{"compound": "Pt6FeIr", "space_group": "P-3m1", "system": "on the lattice of Rh6FeIr", "method": "r2SCAN meta-GGA", "average nearest-neighbor distance [Å]": 2.634, "average nearest-neighbor distance at the 12-coordinate Pt site [Å]": 2.691}
{"compound": "Ti2NbSiGe5", "space_group": "C2", "system": "at 8 GPa", "method": "HSE06 hybrid DFT", "mean density of states in a window of roughly ±0.2 eV centred on E_F [states/eV per atom]": 0.242}
{"compound": "Fr2KScCl6", "space_group": "Fm-3m", "method": "DFT-LDA", "theoretical bandgap energy [eV]": 3.90}
{"compound": "tetragonal ScCu2Zn", "space_group": "P4/mmm, tetragonal", "system": "P4/mmm-ordered, unlike-pair fraction 33%", "method": "OFR2", "remark": "doubtful: it includes the strain energy of another functional's geometry", "relative energy E_rel (reference: Fm-3m ordering) [meV per atom]": 82.27}
{"compound": "C2H6N10S2", "space_group": "P-1", "system": "at 1.5 GPa", "method": "HSE06+D3(BJ)", "mean atomic volume [A^3/atom]": 9.9}
{"compound": "orthorhombic CsMg3CdP3", "space_group": "Pmm2, orthorhombic", "method": "DFT (PBEsol)", "hole conductivity effective mass (directional harmonic mean) [m_0]": 1.375, "G_VRH [GPa]": 20.77, "polycrystalline Young's modulus (Hill) [GPa]": 51.29, "Poisson's ratio (Hill)": 0.235, "v_L (polycrystal) [km s⁻¹]": 4.161}
{"compound": "trigonal ordered PbHg1.5Zn0.5S3", "space_group": "P3m1, trigonal", "method": "HSE06 hybrid DFT", "electron effective mass [m_0]": 0.23}
{"compound": "CsScSe2", "space_group": "C2/c", "method": "SOGGA", "enthalpy of formation [eV/atom]": -1.42}
{"compound": "alpha-BaCu2Se2", "system": "biaxial ε_∥ = -1.5%, (001) plane", "method": "HSE06 hybrid DFT", "theoretical direct band gap [eV]": 1.750, "median of the energy distribution of optical transitions [eV]": 5.484, "experiment": "BaCu2Se2 (Pnma): optical gap 1.8 eV (roughly, at room temperature, by optical transmission and diffuse reflectance, on a polycrystal)"}
{"compound": "orthorhombic CaAgZnSi2", "space_group": "F222, orthorhombic", "system": "I-4m2-ordered", "method": "HSE06 hybrid DFT", "theoretical bandgap energy [eV]": 0.00}
{"compound": "tetragonal Zr2WSi2", "space_group": "P4/mbm, tetragonal", "system": "biaxial ε_∥ = +2.4%, (001) plane", "method": "DFT-LDA", "mean density of states in a window of roughly ±0.2 eV centred on E_F [states/eV per atom]": 0.350}
{"compound": "cubic LiBa4Bi3O12", "space_group": "Im-3m, cubic", "method": "MACE-MPA-0 (machine-learned potential)", "mean atomic volume [A^3/atom]": 16.0}
{"compound": "cubic Bi2Ir2O7", "space_group": "Fd-3m, cubic", "system": "biaxial ε_∥ = +1.5%, (111) plane", "method": "WC", "mean atomic volume [A^3/atom]": 12.7}
{"compound": "rhombohedral CaTiH6", "space_group": "R-3, rhombohedral", "method": "LC-ωPBE", "theoretical direct band gap [eV]": 5.161}
{"compound": "tetragonal B4P3As", "space_group": "I-42m, tetragonal", "system": "ε_[001] = -3%, uniaxial", "method": "DFT (PBEsol)", "average strain perpendicular to the loading direction [%]": 0.645}
{"compound": "VZr2Pt2S10", "space_group": "P-3m1", "method": "r²SCAN+D3(BJ)", "calculated density [g/cm^3]": 5.236, "average nearest-neighbor distance [Å]": 2.455, "unit-cell parameter a [Å]": 3.553, "lattice constant c [Å]": 27.38, "average nearest-neighbor distance at the 6-coordinate Zr site [Å]": 2.539}
{"compound": "tetragonal AuHg2AlSe4", "space_group": "I-42m, tetragonal", "method": "HSE06 hybrid DFT", "theoretical bandgap energy [eV]": 0.37}
{"compound": "trigonal Hf2ZrSn2Se10", "space_group": "P-3m1, trigonal", "system": "biaxial ε_∥ = -1%, (0001) plane", "method": "rev-vdW-DF2", "ΔE vs. the undeformed cell [meV per atom]": 2.166, "average in-plane stress (tensile positive) [GPa]": -1.332}
{"compound": "monoclinic ScCu5Au4", "space_group": "C2/m, monoclinic", "method": "r2SCAN meta-GGA", "enthalpy of formation [eV/atom]": -0.20}
{"compound": "tetragonal ordered Ba0.75Ca0.25TaIr", "space_group": "I4mm, tetragonal", "system": "ε_[100] = +0.8%, uniaxial", "method": "r2SCAN meta-GGA", "mean density of states in a window of roughly ±0.4 eV centred on E_F [states/eV per atom]": 0.801, "ΔE vs. the undeformed cell [meV per atom]": 0.480, "σ (uniaxial, tension positive) [GPa]": 0.843}
{"compound": "tetragonal CsRb2PO4", "space_group": "I-42m, tetragonal", "method": "HSE06+BSE", "lowest direct exciton binding energy [eV]": 0.989, "BSE refractive index at 589 nm": 1.661}
{"compound": "trigonal CoPt2Cu2", "space_group": "P-3m1, trigonal", "system": "ε_[0001] = -1.2%, uniaxial", "method": "OFR2", "net magnetic moment μ [μ_B/atom]": 0.44}
{"compound": "orthorhombic ordered LuSc3Sb0.5As3.5", "space_group": "Imm2, orthorhombic", "system": "[010] axis strained by +2%, remaining dimensions unchanged", "method": "r2SCAN meta-GGA", "ΔE vs. the undeformed cell [meV per atom]": 4.369, "σ (uniaxial, tension positive) [GPa]": 3.325}
{"compound": "tetragonal WNi8", "space_group": "I4/mmm, tetragonal", "method": "r2SCAN meta-GGA", "bulk modulus B_0 [GPa]": 245}
{"compound": "orthorhombic AsGa3N4", "space_group": "Pmm2, orthorhombic", "method": "MS-B86bl", "mean atomic volume [A^3/atom]": 12.6}
{"compound": "rhombohedral In", "space_group": "R-3m, rhombohedral", "method": "SOGGA", "mean density of states in a window of roughly ±0.2 eV centred on E_F [states/eV per atom]": 0.460, "⟨v_F⟩ [10⁵ m/s]": 12.42}
{"compound": "trigonal TaSiGe", "space_group": "P3_112, trigonal", "system": "ε_[0001] = -1.6%, uniaxial", "method": "HSE03", "theoretical bandgap energy [eV]": 0.00, "experiment": "unstrained TaSiGe (phase not stated): band gap 0 eV (metallic, no gap)"}
{"compound": "rhombohedral Rb2KCu3P2", "space_group": "R-3m, rhombohedral", "method": "HSE06 hybrid DFT", "calculated density [g/cm^3]": 3.726, "average nearest-neighbor distance [Å]": 2.724, "unit-cell parameter a [Å]": 5.956, "lattice constant c [Å]": 20.13, "average nearest-neighbor distance at the 3-coordinate P site [Å]": 2.250}
{"compound": "tetragonal Sb2InSn", "space_group": "P4/mmm, tetragonal", "system": "biaxial ε_∥ = -2%, (001) plane", "method": "HISS", "theoretical bandgap energy [eV]": 0.00}
{"compound": "rhombohedral SrSnZr2O6", "space_group": "R3, rhombohedral", "method": "DD-r²SCANH", "theoretical bandgap energy [eV]": 4.82}
{"compound": "Hg2Zn3Te5", "space_group": "I-4m2", "system": "-3% biaxial strain in the (001) plane", "method": "Stillinger-Weber (force field)", "ΔE vs. the undeformed cell [meV per atom]": 10.30, "average in-plane stress (tensile positive) [GPa]": -1.725}
{"compound": "2H-SiC", "system": "hexagonal wurtzite as starting point", "method": "PBEsol+D3(BJ)", "mean atomic volume [A^3/atom]": 10.2, "experiment": "volume 10.34 Å³/atom (diffraction)"}